First-principles data

CaHfH6 [C2/m] by DFT-PBEsol => cell volume per atom 7.6 Å^3/atom
cuprostibite (dicopper antimonide), (001) in-plane biaxial strain of +1.5% by DFT-PBE => cell volume per atom 16.9 Å^3/atom [measured: unstrained Cu2Sb (P4/nmm): volume 16.28 Å³/atom (diffraction)]